{"compound": "CuInSb2S5", "space_group": "Cmc21, No. 36", "method": "r²SCAN", "computed least direct gap [eV]": 0.73, "computed band gap with spin-orbit coupling [eV]": 0.71}
{"compound": "chalcopyrite CdSiSb2", "method": "HSE", "computed least direct gap [eV]": 0.94, "computed band gap with spin-orbit coupling [eV]": 0.78, "computed least direct gap with spin-orbit coupling [eV]": 0.78}
{"compound": "BaN2Br2", "space_group": "P-3m1, No. 164", "method": "HSE", "computed least direct gap [eV]": 5.45, "computed band gap with spin-orbit coupling [eV]": 5.33, "computed least direct gap with spin-orbit coupling [eV]": 5.33}
{"compound": "CsDy(SO4)2", "space_group": "P-3", "method": "HSE", "remark": "4f levels left out", "computed least direct gap [eV]": 7.61}
{"compound": "CsBaAsS4", "space_group": "Pnma, No. 62", "method": "HSE", "computed least direct gap [eV]": 2.75, "computed band gap with spin-orbit coupling [eV]": 2.76, "experiment": "smallest direct gap = 2.97 eV (orthorhombic, TlEuPS4 type, powder, 300 K, UV-vis diffuse reflectance), band gap = 2.91 eV (orthorhombic, TlEuPS4 type, powder, 300 K, UV-vis diffuse reflectance)"}
{"compound": "C16H17IO3", "space_group": "P-1", "method": "HSE", "computed least direct gap [eV]": 4.31, "computed band gap with spin-orbit coupling [eV]": 4.29, "computed least direct gap with spin-orbit coupling [eV]": 4.29}
{"compound": "NaFe2I2Br6", "space_group": "P-1", "method": "HSE", "computed least direct gap [eV]": 1.52, "computed band gap with spin-orbit coupling [eV]": 1.08}
{"compound": "calcium magnesium aluminum oxide (CaMg2Al6O12)", "space_group": "P-6, No. 174", "method": "HSE", "computed least direct gap [eV]": 5.15, "computed band gap with spin-orbit coupling [eV]": 5.12}
{"compound": "barium lutetium selenide (BaLu2Se4)", "space_group": "Pnma, No. 62", "method": "HSE", "computed least direct gap [eV]": 2.08, "computed band gap with spin-orbit coupling [eV]": 1.96, "computed least direct gap with spin-orbit coupling [eV]": 1.96}
{"compound": "RhSi2O(PO4)3", "space_group": "P321, No. 150", "method": "r²SCAN", "computed least direct gap [eV]": 2.70}
{"compound": "KHAs2O6", "space_group": "P21/c, No. 14", "method": "r²SCAN", "computed least direct gap [eV]": 3.85}
{"compound": "KPaGeO5", "space_group": "C2/c, No. 15", "method": "HSE", "computed least direct gap [eV]": 5.32, "computed band gap with spin-orbit coupling [eV]": 4.96, "computed least direct gap with spin-orbit coupling [eV]": 4.96}
{"compound": "cesium silver zinc chloride (CsAgZnCl4)", "space_group": "P21/m, No. 11", "method": "HSE", "computed least direct gap [eV]": 4.57, "computed band gap with spin-orbit coupling [eV]": 4.53}
{"compound": "CsKSiSe3", "space_group": "C2/m, No. 12", "method": "HSE", "computed least direct gap [eV]": 3.05, "computed band gap with spin-orbit coupling [eV]": 2.94}
{"compound": "AgMn3O8", "space_group": "C2/m", "method": "HSE", "computed least direct gap [eV]": 1.14}
{"compound": "NaUO2(CO3)", "space_group": "Pmn21, No. 31", "method": "HSE", "computed least direct gap [eV]": 3.46}